r2SCAN gives Ti6GaSb [P-6m2] a calculated band-gap energy of 0.00 eV.
HSE06@PBE predicts that monoclinic ordered Al₀.₅Ga₁.₅O₃ [Pm] has a calculated band-gap energy of 3.93 eV. Experiment gives Al0.5Ga1.5O3 (alloy, monoclinic beta, C2/m) a band gap of 5.15 eV (film, XPS energy loss onset).
PBE gives monoclinic Zn₂HgSn [Cm] a calculated band-gap energy of 0.00 eV.
PBE+D3(BJ) predicts that beta-BiI [C2/m] (+1% uniaxial strain along [100]) has a calculated band-gap energy of 0.58 eV. Experimentally, BiI (C2/m) has a band gap of 0.14 eV (ARPES on cleaved).
HSE06 predicts that orthorhombic Be₃ZnO₄ [Amm2] has a calculated band-gap energy of 5.53 eV.
TPSS predicts that orthorhombic LaMnO₃ (under biaxial strain of +1.6% in the (001) plane) has a calculated band-gap energy of 0.00 eV. As measured, unstrained LaMnO3 (orthorhombic perovskite, Pnma) has a band gap of 1.3 eV.
HSE06 gives rhombohedral ordered Ga₀.₈Al₀.₂P [R3m] ([11-20], [1-100] shear strain component = +6.75%) a calculated band-gap energy of 1.72 eV.
HSE06 predicts that orthorhombic Pb₂TiRuO₆ [Pmm2] (+1.6% biaxial strain parallel to (001), zero out-of-plane strain) has a calculated band-gap energy of 0.00 eV.